Computed values

compound; space group; case; method; remark; magnetization M [μ_B/atom]; experiment
VFeCl₆; -; two-dimensional structure; r²SCAN+rVV10; -; 0.38; -
Pb₄Cr₂O₇; Cmce, No. 64; -; PBE+U; -; 0.00; -
MnFe₂PtNi₈; Pmmm, No. 47; -; r²SCAN; -; 1.30; -
MnFeNi6; P4/mmm; -2.25% biaxial strain in the (110) plane; r²SCAN; -; 1.31; -
Cd₂MnFeF₁₀; P2₁/c, No. 14; -; PBE+U; -; 0.00; -
Na₂NiCl₄; I4₁/amd, No. 141; FM ordering; r²SCAN; -; 0.29; -
GdAuIn; P-62m; +3% shear strain between [11-20] and [0001]; GGA-PBE; -; 2.38; -
InCrF4; P-43m; -; GGA-PBE; -; 0.50; -
Li₃FeF₆; R3̄, No. 148; -; revPBE; -; 0.50; -
MnNiInSn; F4̄3m, No. 216; -; AM05; -; 0.96; -
L12 Fe3Ga; Pm-3m; +3% uniaxial strain along [001]; WC; -; 1.71; -
MnCoPd₃Ni₃; P4̄m2, No. 115; -; GGA-PBEsol; -; 1.07; -
α-MnSO₄; -; FM ordering; HSEsol; -; 0.83; -
V₂TaNbO₈; C2/m, No. 12; (100)-plane biaxial strain: -3%; DFT-LDA; -; 0.27; -
VWSe₄; -; two-dimensional structure, strained +4% along both in-plane axes; vdW-DF-cx; -; 0.05; -
Ba₄Ni₉In₁₃; P6̄m2, No. 187; -; GGA-PBE; -; 0.00; -
BiRuAl2O6; R3; on the lattice of BiRuFe2O6; r²SCAN; -; 0.10; -
Bi₂Co₂Ga₂O₉; Pbam, No. 55; -; PBE+U; -; 0.00; -
MnSeO5; C2/c; -; PBE+U; -; 0.43; -
Pt₃VO₄F₃; R3, No. 146; -; PBE+U; -; 0.00; -
Rb₂MnTe₂; Ibam, No. 72; shear strain of +1.5% between the [001] and [100] directions; GGA-PBEsol; -; 1.00; -
FePd; Pm3̄m, No. 221; -; WC; not the ground state; 1.70; FePd (alloy, Fm-3m): saturation moment per atom 1.685 μB (magnetic induction)
FeNiB2; P2/c; -; DFT-LDA; -; 0.06; -
Na₆Ti₂MnF₁₈; P3̄m1, No. 164; -; r²SCAN; -; 0.11; -
CoFe; P6̄m2, No. 187; -; GGA-PBE; -; 2.06; CoFe (Pm-3m): net moment 2.42 μB/atom (at room temperature, by vibrating sample magnetometry, on an annealed powder)
α-Eu₂GeS₄; -; -; PBE+U; -; 2.00; -
VSnSe₂S₂; P3m1, No. 156; -3% strain applied along the [11̄00] axis; DFT-LDA; -; 0.18; -
Ba2FeTeO6; Fm-3m; -; GGA-PBEsol; -; 0.42; -
Mn3PO7; R3m; -; DFT-LDA; -; 1.09; -
H4CoO2BrCl; Cm; -; PBE+U; -; 0.33; -
CoMn₂O₄; Fd3̄m, No. 227; -; RPBE; not the ground state; 1.00; CoMn2O4 (spinel): saturation moment per atom 0.014 μB (4 K)
Nb2WVO8; Cmm2; -1.5% biaxial strain in the (001) plane; GGA-PBEsol; -; 0.20; -